r²SCAN run on Zr8Ti2Sb7 (space group P-31m) finished: calculated energy band gap = 0.00 eV
r²SCAN run on BiSiO2N (space group P4mm) finished: calculated energy band gap = 1.23 eV
DFT-LDA run on Ca3Ru(CN)4 (space group P-1, No. 2) finished: calculated energy band gap = 0.18 eV
HSE run on GaSbO4 (space group P21212, No. 18) finished: calculated energy band gap = 3.43 eV
an optimally tuned hybrid with spin-orbit coupling run on CuGa2Si2As5 (space group C2, No. 5) finished: calculated energy band gap = 1.32 eV
r²SCAN run on PdAu (space group R-3m, No. 166) finished: calculated energy band gap = 0.00 eV
r²SCAN run on rock-salt LaAs (space group Fm-3m, No. 225) finished: calculated energy band gap = 0.05 eV
HSE run on RbTeO2F (space group P21/m, No. 11) finished: calculated energy band gap = 4.37 eV
HSE run on KHgSb (space group P-6m2) finished: calculated energy band gap = 0.00 eV [lab value: KHgSb (P63/mmc): band gap = 0.2 eV (roughly, an indirect gap, at 10 K, by angle-resolved photoemission, on a single crystal)]
r²SCANh run on LiAlSi2S6 (space group C222) finished: calculated energy band gap = 4.07 eV
r²SCAN run on LiLaMg2 (space group Fm-3m) finished: calculated energy band gap = 0.00 eV
G0W0 with spin-orbit coupling run on KAuI2 (space group C2/m, No. 12) finished: calculated energy band gap = 4.52 eV
an optimally tuned hybrid with spin-orbit coupling run on Cs2Pb2O3 (space group I213) finished: calculated energy band gap = 2.26 eV
r²SCAN+rVV10 run on SrSb2O2S2 (space group C2/m) finished: calculated energy band gap = 0.97 eV
DD-r²SCANH run on MgO (space group Fm-3m) finished: calculated energy band gap = 8.65 eV [lab value: band gap = 7.77 eV]
an optimally tuned hybrid with spin-orbit coupling run on BiScKr2F6 (space group Fm-3m) finished: calculated energy band gap = 8.40 eV
HSE run on CdClF (space group P4/nmm, No. 129) finished: calculated energy band gap = 3.88 eV
HSE run on RbSbBr6 (space group C2/c, No. 15) finished: calculated energy band gap = 2.03 eV
GGA-PBEsol run on Li4Zn3Ge (space group P-4m2, No. 115) finished: calculated energy band gap = 0.00 eV
HSE run on Tl4SnS3 (space group I4cm, No. 108) finished: calculated energy band gap = 1.04 eV
r²SCAN run on KCd2 (space group Imma, No. 74) finished: calculated energy band gap = 0.00 eV
r²SCAN run on Th3Sb (space group I-4, No. 82) finished: calculated energy band gap = 0.00 eV
HSE run on Mg3GaN3 (space group R3m, No. 160) finished: calculated energy band gap = 2.47 eV
r²SCAN run on NaTeOF5 (space group P1, No. 1) finished: calculated energy band gap = 3.58 eV